Computed values

V substituting for Nb in LiNbTe2 (space group P63/mmc) (1 in 8) was studied in r2SCAN, where its unit cell dimension a equals 3.785 Å, its cell length c equals 14.72 Å, its average distance from the dopant site to its 6 nearest neighbors equals 2.749 Å and its ΔV$_{atom}$/V$_{atom}$ equals -0.590 %.

Within r2SCAN, Mn on the Mo site (MnMo) in Al$_4$Ni$_2$MoTi (space group Pmm2, orthorhombic) (1-in-4 replacement) is found to have a unit cell dimension a of 2.843 Å, a b-axis lattice constant of 4.320 Å, a cell length c of 8.954 Å, an average distance from the dopant site to its 12 nearest neighbors of 2.755 Å and a ΔV$_{atom}$/V$_{atom}$ of -0.397 %.

Within r2SCAN, NaSrAs (space group F-43m) is found to have a unit cell dimension a of 7.198 Å.

In on the vanadium site (In$_{\mathrm{V}}$) in monoclinic lanthanum vanadate (dopant: In, 12.5%) was studied in HSE06, where its unit cell dimension a equals 6.848 Å, its b-axis lattice constant equals 7.281 Å, its cell length c equals 8.399 Å, its average distance from the dopant site to its 4 nearest neighbors equals 2.056 Å and its ΔV$_{atom}$/V$_{atom}$ equals 2.070 %.

Pb substituting for Sb in Ti2Ni9Sb (space group P4/mmm) (1 in 4) was studied in r2SCAN, where its unit cell dimension a equals 3.623 Å, its cell length c equals 10.83 Å, its average distance from the dopant site to its 12 nearest neighbors equals 2.641 Å and its ΔV$_{atom}$/V$_{atom}$ equals 0.503 %.

Within HSE06, Ag2SiTe3 (space group Cmc21) is found to have a unit cell dimension a of 13.23 Å, a b-axis lattice constant of 7.718 Å, a cell length c of 7.202 Å, a mass per unit volume of 5.658 g cm⁻³, a mean distance to the closest neighbouring atom of 2.593 Å and a shortest nearest-neighbor distance of 2.477 Å.

Pd$_8$PtAs$_2$ (space group C2/m, monoclinic) was studied in r2SCAN, where its unit cell dimension a equals 14.14 Å, its b-axis lattice constant equals 4.064 Å, its cell length c equals 6.417 Å, its mass per unit volume equals 11.80 g cm⁻³, its mean distance to the closest neighbouring atom equals 2.476 Å and its ∠(a, c) of the conventional cell equals 114.1 deg.

Cr on the Cd site (CrCd) in cadmoselite (cadmium selenide) (1-in-18 replacement) was studied in r2SCAN, where its unit cell dimension a equals 4.319 Å, its cell length c equals 7.086 Å, its average distance from the dopant site to its 4 nearest neighbors equals 2.541 Å and its ΔV$_{atom}$/V$_{atom}$ equals -0.831 %.

Within PBEsol, ErCsS$_2$ (space group R$\bar{3}$m, rhombohedral) is found to have a unit cell dimension a of 4.039 Å, a cell length c of 23.54 Å, a mass per unit volume of 5.457 g cm⁻³, a mean distance to the closest neighbouring atom of 2.901 Å and a shortest nearest-neighbor distance of 2.726 Å. Measurements on it find a = 4.039, c = 24.017 Å.

S on the Br site (SBr) in MnFrBr$_3$ (space group P6$_3$/mmc, hexagonal) (1-in-18 replacement) was studied in r2SCAN (remark: not the ground state), where its unit cell dimension a equals 7.748 Å, its cell length c equals 6.511 Å, its average distance from the dopant site to its 2 nearest neighbors equals 2.325 Å and its ΔV$_{atom}$/V$_{atom}$ equals -1.336 %.

Ba on the Sr site (BaSr) (8-fold site) in AlZn$_5$Sr$_6$ (space group Cmmm, orthorhombic) (dopant: Ba, 8.33%) was studied in PBEsol, where its unit cell dimension a equals 5.431 Å, its b-axis lattice constant equals 16.29 Å, its cell length c equals 7.755 Å, its average distance from the dopant site to its 8 nearest neighbors equals 3.387 Å and its ΔV$_{atom}$/V$_{atom}$ equals 1.056 %.

Hg substituting for In in InCrO2 (space group R-3m) (1 in 7) was studied in PBEsol, where its unit cell dimension a equals 2.966 Å, its cell length c equals 19.80 Å, its average distance from the dopant site to its 2 nearest neighbors equals 2.438 Å and its ΔV$_{atom}$/V$_{atom}$ equals -0.214 %.